First-principles data

[PET-OMat-S (machine-learned potential)] SrNi2Ga3 (No. 191): formation energy from the elements = -0.4 eV atom⁻¹
[r²SCAN] BaMgS2O8 (P-3m1): formation energy from the elements = -2.3 eV atom⁻¹
[LAK] SnPb3Ge2Si2 (No. 5) (remark: doubtful: it includes the strain energy of another functional's geometry): formation energy from the elements = 0.3 eV atom⁻¹
[LAK] Ta3VW4 (No. 123): formation energy from the elements = 0.0 eV atom⁻¹
[r2SCAN+SOC] Ta4NbVN6 (P-6): formation energy from the elements = -1.3 eV atom⁻¹
[rev-vdW-DF2] Mg3Sn2Te5 (No. 12) (remark: doubtful: it includes the strain energy of another functional's geometry): formation energy from the elements = -0.6 eV atom⁻¹
[r²SCAN] CdMgS2 (No. 31): formation energy from the elements = -1.2 eV atom⁻¹
[optB88-vdW] Ga4Al2As5Sb (P3m1) (remark: doubtful: it includes the strain energy of another functional's geometry): formation energy from the elements = -0.3 eV atom⁻¹
[SCAN] Ti2Cu2InGa (No. 187) (remark: doubtful: it includes the strain energy of another functional's geometry): formation energy from the elements = -0.3 eV atom⁻¹
[PET-OMat-S (machine-learned potential)] ScNbC2 (No. 166): formation energy from the elements = -0.6 eV atom⁻¹
[RPA@r2SCAN] B2NP (No. 115): formation energy from the elements = -0.4 eV atom⁻¹
[PET-MAD-S 1.6 (machine-learned potential)] IrAgIn2 (No. 47) (remark: doubtful: it relaxed to a cell whose proportions differ from the given one's by over 8%): formation energy from the elements = -0.1 eV atom⁻¹
[PET-MAD-S 1.6 (machine-learned potential)] Cu3Au-type Pt3Mg: formation energy from the elements = -0.6 eV atom⁻¹ [lab value: formation enthalpy -178 kJ/mol (powder, 298 K, solution calorimetry in tin)]
[MACE-MPA-0 (machine-learned potential)] Ba4Ge3O10 (No. 139): formation energy from the elements = -2.3 eV atom⁻¹
[rSCAN] BeCdHgTe3 (No. 8): formation energy from the elements = -0.4 eV atom⁻¹
[r2SCAN+D3(BJ)] BeLiVO4 (No. 82): formation energy from the elements = -2.6 eV atom⁻¹
[RPA@r2SCAN] CsGeP (No. 156): formation energy from the elements = -0.3 eV atom⁻¹
[r²SCAN] In2GaAl3Sb6 (No. 157): formation energy from the elements = -0.2 eV atom⁻¹
[HSE06] trilithium niobate (No. 121): formation energy from the elements = -2.5 eV atom⁻¹
[r²SCAN] SnGeSi2O8 (No. 10): formation energy from the elements = -2.3 eV atom⁻¹
[LDA] AuAgBr6 (R-3): formation energy from the elements = -0.4 eV atom⁻¹
[r²SCAN] HfPb2GeO8 (No. 35): formation energy from the elements = -1.8 eV atom⁻¹
[MACE-MPA-0+D3(BJ) (machine-learned potential)] La2Zr2O5Te2 (No. 139) (remark: doubtful: it relaxed to a cell whose proportions differ from the given one's by over 8%): formation energy from the elements = -3.0 eV atom⁻¹
[MACE-MPA-0 (machine-learned potential)] TiPt6Pd (No. 123): formation energy from the elements = -0.5 eV atom⁻¹
[PET-OMAD-S (machine-learned potential)] Ba3Se2Te (No. 164): formation energy from the elements = -1.9 eV atom⁻¹
[HSE06] LaRh2B2P (No. 139): formation energy from the elements = -0.8 eV atom⁻¹
[SevenNet-l3i5 (machine-learned potential)] Zr3N4 (C2/m): formation energy from the elements = -1.5 eV atom⁻¹
[rMS-RPBEl] Cu3TaSe2Te2 (No. 35) (remark: doubtful: it includes the strain energy of another functional's geometry): formation energy from the elements = -0.3 eV atom⁻¹
[MACE-MPA-0 (machine-learned potential)] WCu4 (I4/mmm): formation energy from the elements = 0.1 eV atom⁻¹
[LDA] Cd2GeSiN4 (No. 82): formation energy from the elements = -0.6 eV atom⁻¹
[r²SCAN] YCu3B2 (No. 191): formation energy from the elements = 0.0 eV atom⁻¹
[SCAN+rVV10] AgPdSn2 (No. 123) (remark: doubtful: it includes the strain energy of another functional's geometry): formation energy from the elements = -0.1 eV atom⁻¹